Computed values

compound & space group & case & method & remark & result & measured \\
\hline
HfTi$_{2}$SiO$_{8}$ & Immm & - & DFT (r2SCAN) & - & formation enthalpy -3.31 eV/atom & - \\
Pb$_{3}$Si$_{13}$ & R3m & [0001] axis strained by +3%, remaining dimensions unchanged & DFT (r2SCAN) & - & mean NN distance 2.433 Å; shortest Pb–X distance (X in the first shell) 2.590 Å; longest Pb–neighbour distance in the first coordination sphere 2.736 Å & - \\
CuTlSeS & P-4 & - & PET-MAD-S 1.6 (machine-learned potential) & - & shear modulus (VRH average) 20.76 GPa; Hill Young's modulus E$_{H}$ 56.01 GPa; second-order elastic constant C$_{11}$ 76.45 GPa; second-order elastic constant C$_{12}$ 54.64 GPa; second-order elastic constant C$_{13}$ 54.35 GPa; second-order elastic constant C$_{33}$ 76.10 GPa & - \\
gahnite (zinc aluminate) & - & +1.2% (111) biaxial strain & GW (G0W0@r2SCAN) & - & theoretical E$_{gap}$ 6.60 eV & - \\
Sb3Se4 & R-3m & -3.6% uniaxial strain along [11-20], other dimensions held & rev-vdW-DF2 & - & electronic density of states near the Fermi level (within about 0.2 eV) 0.473 states/eV per atom; strain energy per atom 6.780 meV/atom; tension-positive uniaxial stress -2.161 GPa & - \\
CaCoPdGe2 & I-4m2 & - & PET-OMat-S (machine-learned potential) & without LO-TO splitting & highest phonon wavenumber at q = 0 (without LO–TO splitting) 246 cm⁻¹ & - \\
FePt$_{4}$Zn & P4/mmm & biaxially strained by -4.5% in the (001) plane, cell otherwise fixed & DFT (LDA) & - & theoretical E$_{gap}$ 0.00 eV & - \\
Ag$_{7}$In & Fmmm & - & MACE-MPA-0 (machine-learned potential) & - & shear modulus (VRH average) 22.29 GPa; Hill Young's modulus E$_{H}$ 60.87 GPa; polycrystalline Poisson's ratio ν (Hill average) 0.366; longitudinal wave velocity of the polycrystalline aggregate 3.282 km s⁻¹; aggregate shear-wave velocity V$_{S}$ 1.511 km s⁻¹; θ$_{D}$ from the mean sound velocity 191.7 K & - \\
HfGe2SiO8 & Cmmm & - & HSE06@PBE & - & theoretical E$_{gap}$ 4.23 eV & - \\
La3Si2 & P4/mbm & on the lattice of Pu3Si2 & PET-OMat-S (machine-learned potential) & without LO-TO splitting & highest phonon wavenumber at q = 0 (without LO–TO splitting) 438 cm⁻¹ & - \\
NaGaSe2 & Ibam & on the lattice of AgGaSe2 & HSE06+D3 & - & theoretical E$_{g}$ (direct) 3.338 eV & - \\
B$_{5}$Al$_{3}$N$_{4}$As$_{4}$ & R3m & - & PET-OMAD-S (machine-learned potential) & - & volume per atom 11.8 Å^3/atom & - \\
La$_{2}$Ti$_{2}$HfZrPt$_{4}$ & C222 & - & rev-vdW-DF2 & - & electronic density of states near the Fermi level (within about 0.2 eV) 0.801 states/eV per atom & - \\
Ba$_{2}$CaMgCd$_{2}$N$_{2}$As$_{2}$ & Cm & - & PET-MAD-S 1.6 (machine-learned potential) & - & volume per atom 22.0 Å^3/atom & - \\
Rb2AsGeH & P21/m & on the lattice of Rb2AsSnH & DFT (r2SCAN) & - & K$_{0}$ 12 GPa & - \\
In$_{2}$Ga$_{4}$AlP$_{7}$ & R3m & - & DFT (r2SCAN) & - & theoretical E$_{gap}$ 1.54 eV & - \\
CrMn2Ir & Fm-3m & - & DFT (r2SCAN) & doubtful: the run may have ended in a false, metastable or unconverged electronic or spin state & volume per atom 14.6 Å^3/atom & - \\
Mg$_{2}$Sc$_{6}$O & Fm$\bar{3}$m & -4.5% (110) biaxial strain & DFT (LDA) & - & theoretical E$_{gap}$ 0.00 eV & - \\
CaIn$_{3}$ & Pm$\bar{3}$m & - & DFT (PBEsol) & - & K$_{0}$ 44 GPa & - \\
Zr$_{2}$MoGa$_{2}$ & P4/mbm & - & PET-OMAD-S (machine-learned potential) & - & second-order elastic constant C$_{11}$ 84.44 GPa; second-order elastic constant C$_{12}$ 252.9 GPa; second-order elastic constant C$_{13}$ 95.35 GPa; second-order elastic constant C$_{33}$ 180.9 GPa; second-order elastic constant C$_{44}$ 91.17 GPa & - \\
Al5Sb3Se3 & Pmm2 & - & DFT (PBEsol) & - & K$_{0}$ 35 GPa & - \\
cobalt distannide & I4/mcm & -0.8% (100) biaxial strain & DFT (PBEsol) & - & volume per atom 17.5 Å^3/atom & unstrained CoSn2 (I4/mcm): volume = 18.42 Å³/atom (diffraction) \\
C8O4Se2 & Pnnm & - & HLE17 & - & harmonic mean of the directional hole effective masses 1.398 m_e & - \\
sulfur & P2$_{1}$/c & under 3 GPa pressure & rev-vdW-DF2 & - & volume per atom 21.3 Å^3/atom & S (Fddd) at ambient pressure: volume = 25.78 Å³/atom (diffraction) \\